First-principles data

[vdW-DF3-opt2] LaSe2 in Immm, +1.5% biaxial strain in the (010) plane: computed band gap Eg = 0.7 eV; vs measured: LaSe2 (P21/c): band gap 1.06 eV (film, optical transmission)
[hybrid DFT (HSE06)] CuHg2GaS4 in I-42m: computed band gap Eg = 1.1 eV
[hybrid DFT (HSE06)] LuWO4 in P2/c, (010) in-plane biaxial strain of +2.4%: computed band gap Eg = 0.0 eV
[DFT (PBEsol)] ZrSeH2 in R3m (remark: doubtful: the gap is so narrow that the bands may be crossed or inverted): computed band gap Eg = 0.1 eV
[rVV10] TiS2 in P63mc, biaxially strained by +2.4% in the (0001) plane, cell otherwise fixed: computed band gap Eg = 0.2 eV; vs measured: unstrained TiS2 (1T, P-3m1): band gap 0.17 eV
[MS1] YNi4Ga in Cmmm, on the lattice of YNi4Si: computed band gap Eg = 0.0 eV
[HSE06+D3(BJ)] Pd5SnSe2 in I4/mmm, (001) in-plane biaxial strain of -3%: computed band gap Eg = 0.0 eV
[DFT (LDA)] Zr3VC2N2 in P-6m2: computed band gap Eg = 0.0 eV
[DFT (LDA)] Mg2ZnTe3 in P-3m1: computed band gap Eg = 0.0 eV
[r²SCAN-L] Co3N in P-6m2: computed band gap Eg = 0.0 eV
[DFT (PBEsol)] Sn4CdSe5 in I4, on the lattice of Sn4GeSe5: computed band gap Eg = 0.0 eV
[hybrid DFT (HSE06)] LuAg2In in Fm-3m: computed band gap Eg = 0.0 eV
[HISS] SrPt3In2 in P6/mmm, on the lattice of SrPt3Al2: computed band gap Eg = 0.0 eV
[hybrid DFT (HSE06)] ZrNbTiN3 in P6322: computed band gap Eg = 0.0 eV
[DFT (PBEsol)] GaAl2PAs2 in Immm: computed band gap Eg = 0.0 eV
[DFT (r2SCAN)] TaVGe in Fmmm, using the TaNbGe cell parameters: computed band gap Eg = 0.0 eV
[DFT (r2SCAN)] Pb2CdSnS4 in R3m, on the lattice of Pb2CdSnSe4 (remark: doubtful: a control may not isolate what it is meant to, or may not be quite as described): computed band gap Eg = 1.3 eV
[hybrid DFT (HSE06)] Sr2HfTe4 in Pbam: computed band gap Eg = 1.1 eV
[optB86b-vdW] MgCN2 in Pnma: computed band gap Eg = 4.4 eV
[r²SCAN0] Mg5ZnO6 in P4/mmm, at 4.5 GPa: computed band gap Eg = 6.1 eV
[r²SCANh] Sc3InN4 in Pmmn: computed band gap Eg = 1.6 eV
[hybrid DFT (HSE06)] Cu4ZnAl in C2/m: computed band gap Eg = 0.0 eV
[r²SCAN+rVV10] Ag2HfBr2Cl4 in C2/m: computed band gap Eg = 2.6 eV
[DFT (r2SCAN)] MoAlN2 in I41/amd: computed band gap Eg = 0.0 eV
[BLYP] ordered Sn0.5Ge0.25Si0.25 in Pmm2: computed band gap Eg = 0.0 eV
[hybrid DFT (HSE06)] BeCdO2 in P-4m2: computed band gap Eg = 2.5 eV
[HSEsol] TiNb4 in C2/m: computed band gap Eg = 0.0 eV
[PBEsol+D3(BJ)] Al4N3Sb in Pmm2: computed band gap Eg = 0.0 eV
[evGW0@r²SCAN] NaAgF2 in C2/m: computed band gap Eg = 4.8 eV
[PBEsol+SOC] BaSr2As2 in P-3m1: computed band gap Eg = 1.4 eV
[r²SCAN+rVV10] MgYFe4 in F-43m: computed band gap Eg = 0.0 eV
[WC] Na2CdCl4 in Cmmm, on the lattice of Na2MgCl4: computed band gap Eg = 4.0 eV